DFT results

Compound & Symmetry & System & experimental value & Theory & Remark & ΔH$_f$ [eV/atom] \\
\hline
Heusler Ru$_2$TiSn & No. 225 & - & - & MACE-MPA-0 (a learned potential that was trained on PBE), at its own relaxed structure and not DFT's & - & -0.6 \\
Ni3Si & Pm-3m & - & formation enthalpy -149 kJ/mol (298 K) & revTPSS & - & -0.5 \\
rhombohedral bismuth selenide & - & - & formation enthalpy -139.6 kJ/mol (powder, 298 K, EMF of concentration cells) & PET-MAD (a learned potential that was trained on r²SCAN), at its own relaxed structure and not DFT's & - & -0.4 \\
orthorhombic GeS & Pnma & - & formation enthalpy -69 kJ/mol (298 K) & vdW-DF-cx & - & -0.3 \\
monoclinic potassium silver indium selenide K$_2$AgIn$_3$Se$_6$ & No. 15 & - & - & GGA-PBE & - & -0.8 \\
monoclinic Na$_2$In$_2$SiS$_6$ & No. 9 & - & - & revPBE & - & -0.8 \\
cubic gallium niobium sulfide GaNb$_4$S$_8$ & No. 216 & - & - & r²SCAN-L & - & -1.2 \\
ZrMo$_2$ Laves phase & - & - & formation enthalpy -17.4 kJ/mol, or -0.06011 eV/atom (powder, high-temperature direct synthesis calorimetry) & PBE+D3 & - & -0.1 \\
tetragonal thallium selenoiodide & No. 128 & - & formation enthalpy -609.7 kJ/mol (298 K, EMF) & GGA-PBE & - & -0.6 \\
orthorhombic indium(I) iodide & No. 63 & - & formation enthalpy -27.8 kcal/mol (298 K) & PBE+D3 & - & -0.5 \\
orthorhombic lead bismuth sulfide PbBi$_2$S$_4$ & No. 62 & - & - & BLYP & it relaxed far from the starting structure & -0.4 \\
tetragonal thallium monoselenide & - & - & formation enthalpy -61.3 kJ/mol (298 K) & r²SCAN+rVV10 & - & -0.4 \\
CrB-type yttrium monosilicide & - & single point on the r2SCAN geometry & formation enthalpy -135 kJ/mol (298 K) & RPA & - & -0.9 \\
orthorhombic yttrium tritelluride & No. 63 & - & - & r²SCAN & - & -1.1 \\
cubic Fe-V-Sn compound Fe$_2$VSn & No. 225 & - & - & GGA-PBE & - & 0.0 \\
CuAu-type NbIr & - & - & - & r²SCAN+rVV10, corrected for spin-orbit coupling & - & -0.6 \\
rhombohedral sodium ytterbium sulfide NaYbS$_2$ & No. 166 & - & - & PBE+D3 & - & -1.7 \\
tetragonal thallium indium ditelluride & - & - & - & optB88-vdW & - & -0.4 \\
L12 ErPt$_3$ & - & - & formation enthalpy -0.97 eV per atom (give or take 0.019, by direct synthesis calorimetry) & r²SCAN+D3 & - & -1.2 \\
monoclinic molybdenum oxydichloride & No. 12 & - & formation enthalpy -126 kcal/mol (298 K) & r²SCAN+U+rVV10 & - & -1.4 \\
barite (barium sulfate) & - & - & formation enthalpy -1473.2 kJ/mol, or -2.5448 eV/atom (298 K) & PET-OMATPES (a learned potential that was trained on r²SCAN), at its own relaxed structure and not DFT's & - & -2.5 \\
orthorhombic Ag$_2$Nb(S$_2$)(P$_2$S$_6$) & No. 62 & - & - & revPBE & - & -0.3 \\
Cs2CuNbSe4 & Fddd & - & - & HSE & - & -1.1 \\
cubic vanadium monoxide & - & - & formation enthalpy -432 kJ/mol (face-centred cubic, NaCl type, 298 K) & GGA-PBE & - & -1.7 \\
cubic Cd$_4$As$_2$I$_3$ & No. 205 & - & - & BEEF-vdW & - & -0.4 \\
trigonal manganese(II) bromide & No. 164 & - & formation enthalpy -379 kJ/mol (trigonal, 298 K) & optB86b-vdW & - & -0.8 \\
orthorhombic barium bismuth indium selenide Ba$_2$BiInSe$_5$ & No. 36 & - & - & revTPSS & - & -1.3 \\
tetragonal europium diselenide & No. 140 & - & - & vdW-DF2 & - & -1.4 \\
B1 cerium nitride & - & - & formation enthalpy -78 kcal/mol (298 K) & vdW-DF-cx & - & -1.6 \\
cubic Li-In compound LiIn & No. 227 & - & - & rev-vdW-DF2 & - & -0.3 \\
BaV6O11 & P63/mmc & - & - & revPBE+D3 & - & -2.3 \\
AgCd2GaS4 & Pmn21 & - & - & revTPSS & - & -0.5 \\